{"compound": "β-rubidium oxalate", "method": "HSE06 hybrid DFT", "calculated band gap [eV]": 4.69}
{"compound": "Ca2AlF7", "space_group": "Pnma", "method": "r2SCAN meta-GGA", "net moment [μB/atom]": 0.00}
{"compound": "Mn5Ga", "space_group": "Cmmm", "method": "r2SCAN meta-GGA", "volume [Å³/atom]": 14.6}
{"compound": "Ag2GeS3", "space_group": "Cmc2_1", "method": "HSE06 hybrid DFT", "calculated band gap [eV]": 1.65, "measured": "band gap 2.04 eV (powder, UV-vis diffuse reflectance)"}
{"compound": "K2NaAlAs2", "space_group": "Ibam", "method": "PBEsol, with the gap widened to HSE06's", "electronic permittivity with the gap widened to HSE06's": 5.7, "static permittivity with the gap widened to HSE06's": 10.7}
{"compound": "Zn3Al2S6", "space_group": "R3", "method": "evGW0 from r2SCAN", "least direct gap by evGW0 [eV]": 4.48}
{"compound": "CaTi(BO3)2", "space_group": "R-3", "method": "r2SCAN meta-GGA", "density [g/cm³]": 3.27, "energy above competing phases [meV/atom]": 4, "cohesive energy [eV/atom]": 6.64}
{"compound": "MnPd3Ge2", "space_group": "Pnma", "method": "DFT (PBEsol)", "mean spin polarisation of a current that phonons alone scatter [%]": 76, "largest spin polarisation along any direction of a current that phonons alone scatter [%]": 89, "size of the mean spin polarisation of a current that phonons alone scatter [%]": 76, "phonon-limited resistivity at 300 K along the best direction [μΩ cm]": 26.55}
{"compound": "Sr3P14", "space_group": "P2_1/c", "method": "r2SCAN meta-GGA", "lattice thermal conductivity in its best direction at 300 K by the Boltzmann equation in r2SCAN [W/(m K)]": 0.72}
{"compound": "Er2GeSi2", "space_group": "Immm", "method": "r2SCAN meta-GGA", "density [g/cm³]": 7.70, "energy above competing phases [meV/atom]": 37, "states at Fermi level [per eV per atom]": 0.24}
{"compound": "Hf5Al2C3", "space_group": "R-3m", "method": "Ziman's formula (on r2SCAN's electron-phonon coupling, with PBEsol's spin-orbit correction)", "rise of the phonon-limited resistivity with temperature at 300 K [% per K]": 0.392}
{"compound": "Na3MoO3F3", "space_group": "R3", "method": "an independent-particle absorption spectrum (r2SCAN, shifted to HSE06's gap)", "calculated height of the onset of absorption above the band gap [eV]": 0.16, "birefringence at 589 nm": 0.203, "refractive index at 589 nm": 1.72}
{"compound": "fluorite-type ytterbium(II) fluoride", "method": "r2SCAN meta-GGA", "shear modulus [GPa]": 39, "Young's modulus [GPa]": 103}
{"compound": "RaSrDy4O8", "space_group": "Pmc21", "method": "PBE0", "remark": "4f levels left out", "calculated least direct gap [eV]": 5.77, "calculated band gap with spin-orbit coupling [eV]": 5.72}
{"compound": "rock-salt YN", "space_group": "Fm-3m", "method": "strained cells' levels (r2SCAN, without spin-orbit coupling)", "electrons' deformation potential [eV]": 5.2}
{"compound": "Ta5Mn3", "space_group": "P4/mmm", "method": "revTPSS", "density [g/cm³]": 14.90, "states at Fermi level [per eV per atom]": 0.33}